DFT results

GeO2 (I-43m) by r²SCAN → calculated minimum vertical gap between the valence and conduction bands 4.68 eV; vs measured: GeO2 (rutile, P42/mnm): band gap = 4.68 eV
monoclinic gallium metaphosphate (Cc) by HSE06 → calculated minimum vertical gap between the valence and conduction bands 7.30 eV, calculated band gap with SOC 7.26 eV
triclinic MoYN2 (P-1) by HSE06 → calculated minimum vertical gap between the valence and conduction bands 1.09 eV
perovskite calcium titanium trioxide (Pnma) by HSE06 → calculated minimum vertical gap between the valence and conduction bands 3.92 eV; vs measured: smallest direct gap = 3.5 eV (orthorhombic perovskite, Gamma-Gamma, approximate)
rhombohedral ZnCdTeSe (R3m) by HSE06 → calculated minimum vertical gap between the valence and conduction bands 1.65 eV
orthorhombic Ti3Pb7O20 (Cmmm) by HSE06 → calculated minimum vertical gap between the valence and conduction bands 1.91 eV, calculated band gap with SOC 1.95 eV
tetragonal SnPbO4 (I-4) by HSE06 → calculated minimum vertical gap between the valence and conduction bands 2.63 eV
Ag2HgSiSe3S (Cm) by HSE06 → calculated minimum vertical gap between the valence and conduction bands 1.28 eV
orthorhombic LaSrO2Br (Cmcm) by HSE06 → calculated minimum vertical gap between the valence and conduction bands 4.41 eV
cubic TbLiRb2Cl6 (Fm-3m) by HSE06 (remark: 4f levels left out) → calculated minimum vertical gap between the valence and conduction bands 6.41 eV
pyrochlore Lu2Ti2O7 (Fd-3m) by HSE06 → calculated minimum vertical gap between the valence and conduction bands 4.47 eV, calculated band gap with SOC 4.43 eV, crystallographic density Dx 7.42 g cm⁻³, ΔE vs. competing phases 21 meV per atom; vs measured: density = 7290 kg/m³
orthorhombic HfCuRbSe3 (Cmcm) by HSE06 → calculated minimum vertical gap between the valence and conduction bands 1.16 eV; vs measured: band gap = 1.2 eV (powder, diffuse reflectance)
wurtz-stannite CZSiS by HSEsol → calculated minimum vertical gap between the valence and conduction bands 2.67 eV, crystallographic density Dx 4.09 g cm⁻³, ΔE vs. competing phases -23 meV per atom; vs measured: smallest direct gap = 3.39 eV (wurtz-stannite, single crystal, E perpendicular to c, extrapolated to 0 K, piezoreflectance), density = 3.97 g/cm³ (orthorhombic wurtz-stannite, calculated from X-ray cell)
cubic ordered Cd0.25Zn0.75S (P-43m) by HSE06+D3 → calculated minimum vertical gap between the valence and conduction bands 3.04 eV, crystallographic density Dx 4.43 g cm⁻³, ΔE vs. competing phases 15 meV per atom; vs measured: Cd0.25Zn0.75S (alloy, P63mc): band gap = 3.2 eV (film, optical absorption)
Ba(O2)2 (C2/c) by HSE06 → calculated minimum vertical gap between the valence and conduction bands 0.27 eV
tetragonal YSbP2O8 (I-4m2) by HSE06 → calculated minimum vertical gap between the valence and conduction bands 5.22 eV, calculated band gap with SOC 4.98 eV, crystallographic density Dx 4.53 g cm⁻³, ΔE vs. competing phases 72 meV per atom
trigonal NiBaTeO6 (P312) by r2SCAN+U → calculated minimum vertical gap between the valence and conduction bands 1.89 eV
orthorhombic CdLi2GeO4 (Pmn21) by HSE06 → calculated minimum vertical gap between the valence and conduction bands 4.32 eV
grattarolaite (Fe3O7P) (R3m) by HSE06 → calculated minimum vertical gap between the valence and conduction bands 3.85 eV
orthorhombic CuYBaSe3 (Cmcm) by HSE06 → calculated minimum vertical gap between the valence and conduction bands 2.12 eV, calculated band gap with SOC 1.74 eV, crystallographic density Dx 5.61 g cm⁻³, ΔE vs. competing phases -55 meV per atom
monoclinic osmium tetraphosphide (P21/c) by HSE06 → calculated minimum vertical gap between the valence and conduction bands 1.66 eV; vs measured: OsP4 (h, triclinic, P-1): band gap = 0.6 eV (powder, 450 to 500 K, thermal gap, twice the resistivity activation energy, resistivity vs temperature)
monoclinic Y3LaSe6 (P21/m) by HSE06 → calculated minimum vertical gap between the valence and conduction bands 1.42 eV
orthorhombic BiOS (Cmce) by HSE06 → calculated minimum vertical gap between the valence and conduction bands 1.39 eV
trigonal AlGeO3 (P-31m) by HSE06 → calculated minimum vertical gap between the valence and conduction bands 5.04 eV
cubic OsTaSb (F-43m) by HSE06 → calculated minimum vertical gap between the valence and conduction bands 2.35 eV
trigonal ordered Cd0.25Zn0.75O (P3m1) by HSE06 → calculated minimum vertical gap between the valence and conduction bands 1.71 eV; vs measured: Cd0.25Zn0.75O (alloy, P63mc): band gap = 2.46 eV (film, near-band-edge luminescence)
wurtzite zinc monosulfide by r²SCAN → calculated minimum vertical gap between the valence and conduction bands 2.78 eV; vs measured: band gap = 3.87 eV
rhombohedral AlSc3O6 (R-3) by HSE06 → calculated minimum vertical gap between the valence and conduction bands 6.36 eV
orthorhombic Dy4SrBaO8 (Pmc21) by PBE0 (remark: 4f levels left out) → calculated minimum vertical gap between the valence and conduction bands 5.67 eV, calculated band gap with SOC 5.66 eV
orthorhombic RbMgSbO4·6H2O (Pmn21) by r2SCAN+rVV10 → calculated minimum vertical gap between the valence and conduction bands 4.14 eV
monoclinic sodium metaphosphate (P21/c) by HSE06 → calculated minimum vertical gap between the valence and conduction bands 7.27 eV
wurtzite-derived orthorhombic zinc tin nitride (Pna21) by HSE06 → calculated minimum vertical gap between the valence and conduction bands 1.41 eV, crystallographic density Dx 6.55 g cm⁻³, ΔE vs. competing phases 26 meV per atom